Simulation summary

Compound  Symmetry  System  Theory  Remark  Result  measured
cubic aluminum nitride  F4̄3m, cubic  -  GW (G0W0 from PBE)  -  calculated bandgap 4.72 eV  band gap 5.34 eV (zinc blende, indirect)
CdSbSe3  C2/m  -  PET-OMat-S (machine-learned potential)  doubtful: it includes the strain energy of another functional's geometry  heat of formation -0.18 eV/atom  -
lead zirconate  P4mm, tetragonal  constrained to the PbTiO₃ lattice  rev-vdW-DF2  -  lowest zone-centre optic mode frequency (negative when imaginary) 67.08 cm-1  -
Ge₅Si₃  R3m, rhombohedral  -  B3PW91  -  calculated bandgap 1.53 eV  -
GeSi2  Imma  -  PBE0@PBE  -  calculated bandgap 1.62 eV  -
normal spinel Mg2SnO4  Fd-3m  -  LDA  -  cell volume per atom 11.0 Å3/atom  -
α-tin monoxide  P4/nmm, tetragonal  -1% isotropic strain within the (001) plane  r2SCAN+D3(BJ)  -  density of electronic states g(E) within roughly 0.2 eV on either side of the Fermi level 0.037 states/eV per atom; total energy per atom referenced to zero strain 2.372 meV atom⁻¹; mean in-plane stress (negative in compression) -1.951 GPa  -
CdZnS₂  P6̄m2, hexagonal  initial space group P6̄m2  HSE06@PBE  -  calculated minimum direct band gap 1.853 eV  -
AlGa₃P₃N  R3m, rhombohedral  -  PET-OMAD-S (machine-learned potential)  -  arithmetic mean of the Voigt and Reuss shear moduli 54.34 GPa; Young's modulus (Voigt–Reuss–Hill average) 137.2 GPa; c11 173.9 GPa; c12 56.85 GPa; c13 52.17 GPa; c33 197.6 GPa  -
InBGe  P6₃/mmc, hexagonal  -  PET-OMat-S (machine-learned potential)  -  heat of formation 0.42 eV/atom  -
Ge₃Si₃N₈  Cc, monoclinic  +3% isotropic strain within the (010) plane  PET-OMAD-S+D3(BJ) (machine-learned potential)  -  cell volume per atom 11.7 Å3/atom  -
Bi₂Sb₂Se₃Te₃  Cm, monoclinic  -  r2SCAN+D3(BJ)  doubtful: it includes the strain energy of another functional's geometry  heat of formation -0.20 eV/atom  -
GeSi₅N₈  I4̄, tetragonal  -  PET-MAD-S 1.6 (machine-learned potential)  -  lowest zone-centre optic mode frequency (negative when imaginary) 222.4 cm-1  -
Sb₂SSeI₂  -  free-standing 2D crystal, ε_biax = +3% in plane  PBE+D3(BJ)  -  average nearest-neighbour interatomic distance 2.748 Å; thickness excluding van der Waals radii 10.97 Å; shortest center-to-vertex distance in the Se coordination polyhedron 2.632 Å; maximum distance from Se to its first-shell neighbors 2.835 Å  -
InAl₂As₃  P3m1, trigonal  [0001] axis strained uniaxially by +1.6%  GFN1-xTB (tight binding)  without LO-TO splitting  highest-frequency Γ mode without LO–TO splitting 346 cm-1  -
Fe2P  P4/nmm  -  PBEsol  -  calculated bandgap 0.00 eV  Fe2P (P-62m): band gap 0 eV (metallic, no gap)
anatase TiO2  I41/amd  -1% biaxial strain in the (001) plane  PBE  -  calculated minimum direct band gap 2.456 eV  unstrained TiO2 (anatase, I41/amd): smallest direct gap 3.98 eV (experiment quoted from earlier work)
SrPbTi₂O₆  P4mm, tetragonal  -  r2SCAN  doubtful  CBM effective mass 0.69 m₀  -
LiLu4AlS8  F-43m  -  LAK  -  orientationally averaged effective hole mass (harmonic average) 0.653 m₀  -
SnGeSi₂O₈  P321, trigonal  P321 atomic arrangement with 100% mixed pairs  MACE-MPA-0 (machine-learned potential)  -  maximum zone-centre phonon frequency ω_max of the modelled cell 1155 cm-1; energy relative to the ordered P3 structure 0.592 meV atom⁻¹  -
CrMoN2  P-3m1  P-3m1 order with 62% unlike pairs  r2SCAN  doubtful: the cells may differ in a second way, such as a distortion that only some of them made, so their differences needn't come from the stated change  density of electronic states g(E) within roughly 0.4 eV on either side of the Fermi level 0.564 states/eV per atom  -
2H-vanadium diselenide  -  -  TPSS  -  net magnetic moment μ 0.29 μ_B/atom  -
Hf3VO8  P-4m2  at 6 GPa  PW91  -  net magnetic moment μ 0.08 μ_B/atom  -
MnFeBi  P6̄2m, hexagonal  -  r2SCAN  -  net magnetic moment μ 2.16 μ_B/atom  -
CsBaI₃  Pnma, orthorhombic  -  PBE0@PBE  -  calculated minimum direct band gap 5.432 eV  -
silver chromium disulfide  R3m, rhombohedral  [0001] axis strained uniaxially by +2%  PBE  -  net magnetic moment μ 0.75 μ_B/atom  -
TbNiBi₂  P6/mmm, hexagonal  -  PBE  -  heat of formation -0.31 eV/atom  -
VGeSi  Fdd2, orthorhombic  [100] axis strained uniaxially by -0.75%  LDA  -  density of electronic states g(E) within roughly 0.2 eV on either side of the Fermi level 0.576 states/eV per atom  -
Cd₄SSe₂Te  Pm, monoclinic  [010] axis strained uniaxially by -0.75%  PBE  -  maximum distance from Te to its first-shell neighbors 2.844 Å; mean transverse strain ε_trans 0.254 %  -
full-Heusler MnNi₂Sb  -  -  PBEsol  -  density of electronic states g(E) within roughly 0.2 eV on either side of the Fermi level 0.547 states/eV per atom; mean carrier speed at the Fermi energy 4.563 10⁵ m/s; spin polarization around the Fermi energy -9.21 %; c11 160.6 GPa; c12 163.2 GPa; c44 83.69 GPa  -
HfV₂O₆  C222, orthorhombic  -  PBE  -  density of electronic states g(E) within roughly 0.2 eV on either side of the Fermi level 0.243 states/eV per atom; spin polarization around the Fermi energy 96.41 %  -
Sn₃S₅Se  P3m1, trigonal  +0.75% isotropic strain within the (0001) plane  PBE+D3(BJ)  -  total energy per atom referenced to zero strain 1.073 meV atom⁻¹; mean in-plane stress (negative in compression) 1.024 GPa  -